Computed values

Task: estimate the PBE0@PBE result for the (100) surface of Cs3BrI2 [Cmmm] (6.3 Å film).
Answer: computed band gap E_g 5.03 eV

When In0.75Ga0.25P (P63mc) is measured, the band gap is 1.6 eV (nanostructure, 10 K, photoluminescence assigned to band-to-band emission).
Q: What does HSE06@PBE give for the neutral O interstitial in In3GaP4 [P-43m, No. 215] (32-atom host supercell)?
A: The computed largest E_g near the Fermi energy is 1.520 eV and the computed energy of the lowest unoccupied state relative to the highest occupied state is 1.520 eV.